Ruddlesden–Popper V2Sr3O7 by r2SCAN+U+rVV10 => total magnetic moment per atom 0.00 μB/atom
FeMo3Zr2 [P63/mmc, hexagonal] by r2SCAN => total magnetic moment per atom 0.00 μB/atom
Ti4BeB [P4/nbm] by r2SCAN => total magnetic moment per atom 0.00 μB/atom
BiMgNa [Cmc21, orthorhombic] by r2SCAN => total magnetic moment per atom 0.00 μB/atom
perovskite VSrO3 by r2SCAN+U => total magnetic moment per atom 0.20 μB/atom
sodium metaplumbate [C2/c, monoclinic] by r2SCAN => total magnetic moment per atom 0.00 μB/atom
HfAg2F6 [P-3m1, trigonal] by PBE => total magnetic moment per atom 0.00 μB/atom
Cd3Tl2Se4 [P-4m2, tetragonal] by r2SCAN+rVV10 => total magnetic moment per atom 0.00 μB/atom
Rb2CsBr3 [I4/mmm, tetragonal] by r2SCAN+rVV10 => total magnetic moment per atom 0.00 μB/atom
CdBaS2 [P3m1, trigonal] by r2SCAN => total magnetic moment per atom 0.00 μB/atom
Ga3Ni2Li3 [Pn-3m, cubic] by PBE => total magnetic moment per atom 0.00 μB/atom
Mn2CoSb [Imm2] by r2SCAN => total magnetic moment per atom 0.00 μB/atom; vs measured: Mn2CoSb (F-43m): saturation moment per atom 0.98 μB (polycrystal, 5 K, SQUID)
SnOsTaLi [F-43m, cubic] by r2SCAN => total magnetic moment per atom 0.00 μB/atom
HgSb [Pbca] by r2SCAN => total magnetic moment per atom 0.00 μB/atom
CoLiK2Br6 [P-3m1, trigonal] by r2SCAN+rVV10 => total magnetic moment per atom 0.00 μB/atom
Al2Mn2TiHf [Imm2, orthorhombic] by r2SCAN => total magnetic moment per atom 0.00 μB/atom